Calculated properties

Compound; Space group; Case; experiment; Method; Result
hafnium(IV) oxide (HfO₂); No. 137; +3% strain applied along the [001] axis; unstrained HfO2 (monoclinic, P21/c): smallest direct gap 5.61 eV (powder, 300 K, diffuse reflectance); GW (G₀W₀@PBE); calculated lowest direct band-gap energy E_dir 6.430 eV
Mg₂ZnO₃; No. 164; -2.4% strain applied along the [0001] axis; -; PBE; "lowest zone-center optical phonon frequency (negative if imaginary) 139.3 cm-1; average high-frequency dielectric constant 3.719; mean long-wavelength refractive index 1.928"
C3Si; R3m; -; -; PBE; atomic volume 8.2 Å^3/atom
B2 NiGa; Pm-3m; -; volume 12.09 Å³/atom (diffraction); PBE; atomic volume 12.5 Å^3/atom